First-principles data

* InAl3Sb4 (P3m1), +1% biaxial strain in the (11-20) plane: PBE0 (remark: without LO-TO splitting) top optical phonon 324 cm⁻¹
* Sr2SH2 (I4/mmm): DFT (LDA) energy of formation -1.28 eV per atom
* RbK2Cu3P2 (R-3m): DFT-PBEsol hole mass (harmonic mean over directions) 0.770 m_e, shear modulus (Hill average) 15.22 GPa, Young's modulus (Hill average) 39.02 GPa, elastic constant C11 49.42 GPa, elastic constant C12 14.21 GPa, elastic constant C13 21.88 GPa
* Ag1 Ti2 (#139), [100] axis strained uniaxially by +1%: DFT-HSE06 density of states within about 0.2 eV of the Fermi level 0.362 states/eV per atom, mean Fermi velocity 5.399 10⁵ m/s, energy relative to the unstrained cell 0.705 meV/atom, uniaxial stress, positive in tension 1.174 GPa
* CaNiC (P42/mmc): DFT-HSE06 calculated band gap 0.00 eV
* Ca3 O5 Si1 (#215): MACE-MPA-0 (machine-learned potential) bulk modulus 100 GPa
* Al1 Nb1 Ru2 (#225), under uniaxial strain of +1.5% in the [111] direction, other dimensions fixed: DFT (LDA) density of states within about 0.2 eV of the Fermi level 0.078 states/eV per atom
* Mo1 Ta2 W2 (#107), [100] axis strained uniaxially by +3%: v2-sregTM density of states within about 0.2 eV of the Fermi level 0.521 states/eV per atom
* Be2Cl3I (Cm): rVV10 volume 25.7 Å³ per atom
* As2 B3 In2 P3 (#160): PET-OMAD-S (machine-learned potential) volume 16.8 Å³ per atom
* ZnAlGaSe3Te (P1): SCAN+rVV10 (remark: doubtful: the cell isn't fully relaxed) hole mass (harmonic mean over directions) 0.341 m_e
* Ag1 Cu3 In1 Mg1 (#160): DFT-PBEsol lowest optical phonon at the zone centre (negative if imaginary) 51.17 cm⁻¹
* Au1 Pt1 (#187): DFT (LDA) density of states within about 0.2 eV of the Fermi level 1.310 states/eV per atom, mean Fermi velocity 3.027 10⁵ m/s
* Ag2 Cd1 Se4 Si1 (#121), [001] axis strained uniaxially by -0.5%: SevenNet-l3i5+D3(BJ) (machine-learned potential) (remark: without LO-TO splitting) top optical phonon 408 cm⁻¹
* NaSrIrH6 (F-43m): mBEEF volume 11.7 Å³ per atom
* Sn5Ge2Si3 (R3m): OFR2 energy of formation 0.17 eV per atom
* LaYSiSe (R3m): PET-MAD-S 1.6 (machine-learned potential) bulk modulus 59 GPa
* Br1 H1 Tl1 (#71): DFT-r2SCAN volume 30.9 Å³ per atom
* LuYTa2O8 (P2), on the lattice of LaYTa2O8: DFT-r2SCAN lowest optical phonon at the zone centre (negative if imaginary) 65.11 cm⁻¹, mean electronic relative permittivity 4.279, long-wavelength refractive index (mean over directions) 2.069
* Mo2 Ta1 W3 (#123): DFT-r2SCAN resistivity from phonons at 300 K (in the basal plane) 5.468 μΩ cm, resistivity from phonons at 300 K (along c) 5.992 μΩ cm, electron-phonon coupling constant λ 0.245, electrons' mean free path at 300 K 18.98 nm
* Ca2 O5 Rb1 Ta1 (#71): DFT-PBEsol mean electron mass 1.02 electron masses
* ThCr2Si2-type SrCo2Si2, biaxially strained by -0.5% in the (001) plane: DFT-r2SCAN lattice constant a 3.884 Å, lattice constant c 10.93 Å, density 5.268 g/cm³, mean distance to the nearest neighbour 2.426 Å, shortest distance from Sr to its first shell of neighbours 3.193 Å, longest distance from Sr to its first shell of neighbours 3.353 Å [experimental value: unstrained SrCo2Si2 (I4/mmm): a = 3.974 Å (powder X-ray diffraction)]
* Ca1 In2 Ni1 (#63): DFT-HSE06 density of states within about 0.4 eV of the Fermi level 0.349 states/eV per atom
* Li2 O2 Pt1 (#71), keeping the Li2NiO2 lattice: DFT-r2SCAN mean distance to the nearest neighbour 1.914 Å, mean distance from the Pt site to its 4 nearest neighbours 2.000 Å